We ran DFT-PBE on an InAl2N3(11-20) slab in P3m1, no. 156 (8.1 Å thin film) and found that its mean nearest-neighbor separation is 1.900 Å, its film thickness (nucleus to nucleus) is 7.140 Å and its shortest nearest-neighbor distance is 1.788 Å. When the point defect As_Se (site 4 of 4) in Cd7HgSe6Te2 in Amm2, no. 38 (1/12 substitution) is calculated with rev-vdW-DF2 (remark: doubtful: it includes the strain energy of another functional's geometry), the substitutional energy is 1.91 eV. We ran SevenNet-l3i5 (machine-learned potential) on the point defect Pt_Cu in L12 Au3Cu (1/8 substitution) and found that its substitutional energy is 0.37 eV. When a slab model of the (100) surface of HfWNi4 (approximately 8 Å in thickness, {001}-oriented in the parent tetragonal frame, cobalt in place of the outermost nickel) is calculated with DFT (LDA) (remark: doubtful), the vacuum work function is 4.28 eV. When a 2D sheet of BAs in Fmm2, no. 42 (3 layers thick) is calculated with DFT-HSE06, the theoretical smallest direct gap is 0.930 eV. Experimentally, bulk BAs (F-43m) has a smallest direct gap of 4.12 eV (298 K, ellipsometry). When AlNbO4 in Cmmm, no. 65 is calculated with DFT (LDA), the unit cell dimension a is 6.324 Å, the lattice parameter b is 6.431 Å, the c-axis lattice parameter is 2.954 Å, the crystal density is 5.083 g cm⁻³, the mean nearest-neighbor separation is 1.918 Å and the shortest nearest-neighbor distance is 1.910 Å. When AlInP2 in P-4m2, no. 115 is calculated with DFT-r2SCAN (remark: doubtful: it includes the strain energy of another functional's geometry), the mixing energy relative to AlP and InP in the F-43m structure is 13.30 meV/atom. When TiSiO4 in Pmn21 is calculated with DFT-PBEsol, the cell volume per atom is 9.1 Å3/atom. When the point defect Zn_Mg in MgMnO3 in R-3, no. 148 (1/8 substitution) is calculated with PBE+U, the total spin magnetic moment of the cell is 0.000 μB and the max. atomic spin moment m_s is 3.049 μB. We ran DFT-PBE on an InSb(110) slab (4.7 Å thin film) and found that its γ_surf is 0.29 J m⁻². We ran WC on HfNbO4 in I41/a and found that its theoretical energy gap is 0.00 eV. When an Y3Ag2(100) slab in P4/mbm, no. 127 (8.3 Å thin film) is calculated with DFT-PBE, the mean nearest-neighbor separation is 2.979 Å, the film thickness (nucleus to nucleus) is 6.225 Å and the shortest nearest-neighbor distance is 2.940 Å. We ran DFT-PBEsol on the neutral point defect V_Hf in HfTi2N3 in P-3m1, no. 164 (vs. pure elements, 48 atoms/cell) (remark: doubtful) and found that its ΔE_f is 3.02 eV. When the neutral point defect V_Ge in SnGeSiN4 in P2_1/m, no. 11 (28-site supercell) is calculated with DFT-PBEsol, the total spin magnetic moment of the cell is 4 μB and the max. atomic spin moment m_s is 0.679 μB. We ran DFT-PBE on PbGe in R-3m, no. 166 and found that its electronic density of states near the Fermi level (within about 0.2 eV) is 0.427 states/eV per atom and its Fermi velocity averaged over the Fermi surface is 10.79 10⁵ m/s. We ran optB88-vdW on a tetragonal beta-Bi2O3(001) slab (5.5 Å thin film) and found that its E_vac − E_VBM is 6.73 eV. When the point defect O_N in Ta4CN2 in I4/mmm, no. 139 (25% O doping) is calculated with DFT (LDA), the electronic density of states near the Fermi level (within about 0.4 eV) is 0.397 states/eV per atom. When a Si(111) slab (slab thickness 9.5 Å, H-passivated) is calculated with DFT-HSE06, the EA is 3.42 eV. We ran DFT-PBE on the neutral point defect Nb_Hf (site 2 of 3) in Hf5Nb3N8 in P2/m, no. 10 (32-site supercell) and found that its electronic density of states near the Fermi level (within about 0.4 eV) is 0.293 states/eV per atom. We ran EAM (force field) on TiCu in P-6m2, no. 187 (remark: doubtful: it relaxed to a cell whose proportions differ from the given one's by over 8%) and found that its cell volume per atom is 15.1 Å3/atom. As measured, TiCu (P4/mmm) has a volume of 14.08 Å³/atom (diffraction). We ran DFT-PBEsol on GeSi2N4 in Cc, no. 9 and found that its unit cell dimension a is 6.560 Å, its lattice parameter b is 9.364 Å, its c-axis lattice parameter is 5.705 Å and its interaxial angle β in the conventional cell is 125.0 degrees. When the neutral point defect P_S in Li3PS4 in I-42m, no. 121 (32-site supercell) is calculated with DFT-r2SCAN, the total spin magnetic moment of the cell is 1 μB and the max. atomic spin moment m_s is 0.279 μB. When wurtzite CdSe in P6_3mc, no. 186 is calculated with DFT-PBEsol, the cell volume per atom is 28.3 Å3/atom. Experimentally, it has a volume of 28.05 Å³/atom (diffraction). We ran DFT (LDA) on CrB-type MoB and found that its electronic density of states near the Fermi level (within about 0.2 eV) is 0.438 states/eV per atom and its Fermi velocity averaged over the Fermi surface is 5.951 10⁵ m/s.